formula & symmetry & theory & remark & formation energy [eV per atom] & experimental value \\
\hline
TaNbB₂ & P6̄m2 & PBEsol & - & -0.1 & - \\
L12 PtCu₃ & - & PBE & - & -0.1 & formation enthalpy -43.2 kJ/mol, or -0.112 eV per atom \\
ScInAl₂N₄ & R3m & PET-MAD-S 1.6 (machine-learned potential) & - & -1.2 & - \\
NbWMo₂ & Fm3̄m & LDA & - & -0.1 & - \\
cadmium metaphosphate (CdP₂O₆) & P3̄1m & r²SCAN & doubtful: it includes the strain energy of another functional's geometry & -2.0 & - \\
Si2P2O & Cmc21 & PBEsol & - & -0.8 & - \\
ZrNbN2 & P-6m2 & revPBE & - & -1.4 & - \\
L12 ZrIr₃ & Pm3̄m & LDA & - & -0.8 & - \\
LiI & P63mc & PBEsol & - & -1.4 & LiI (Fm-3m): formation enthalpy -270.08 kJ/mol (single crystal, 298.15 K, solution calorimetry) \\
Na₂Zn & I4/mcm & SevenNet-0 (machine-learned potential) & - & 0.0 & - \\
TiNbC & R3m & AM05 & doubtful: it includes the strain energy of another functional's geometry & -0.6 & - \\
K2CaC2O6 & R-3m & PBEsol & - & -2.1 & - \\
Y4BiAs3 & Pm-3m & LDA & doubtful: it includes the strain energy of another functional's geometry & -1.4 & - \\
cuprous iodide (CuI) & Cmcm & r²SCAN & - & 0.0 & CuI (F-43m): formation enthalpy -16.4 kcal/mol (298 K) \\
TiWN & P3m1 & PBEsol & - & -0.9 & - \\
Rb₄ICl₃ & Pm3̄m & PBEsol & - & -1.9 & - \\
D022 vanadium trialuminide & - & TPSS & doubtful: it includes the strain energy of another functional's geometry & -0.3 & formation enthalpy -111 kJ/mol, or -0.288 eV per atom (at 298 K, by calorimetry) \\
B4P3N & Cm & PBE & doubtful: it includes the strain energy of another functional's geometry & -0.3 & - \\
TlScSe₂ & I4/mcm & PET-OMAD-S (machine-learned potential) & - & -1.1 & - \\
Hf₂ZrC₂N & P3m1 & PBEsol & - & -1.3 & - \\
NbRu₂Al & P4/mmm & LDA & - & -0.6 & - \\
YAlN₂ & P3m1 & PBEsol & - & -1.3 & - \\
BPSe₄ & I4̄ & LDA & - & -0.1 & - \\
NbCu & P6₃/mmc & SCAN & - & 0.5 & - \\
Hf3CN2 & P-3m1 & r²SCAN & - & -1.7 & - \\
Hf2VB6 & R-3m & PBE & doubtful: it includes the strain energy of another functional's geometry & -0.9 & - \\
MgGeO₂ & R3̄m & PBE & doubtful: it includes the strain energy of another functional's geometry & -1.7 & - \\
half-Heusler MgNiBi & F-43m & PBEsol & - & -0.2 & - \\
MgZn₃Se₄ & I4̄2m & PBE & - & -0.8 & - \\
NiCuSn2 & P-3m1 & SevenNet-0 (machine-learned potential) & - & -0.2 & - \\
TiWRhCu & P4mm & r²SCAN & - & -0.2 & - \\
Mo₂RhCu & P4mm & PBEsol & - & 0.1 & - \\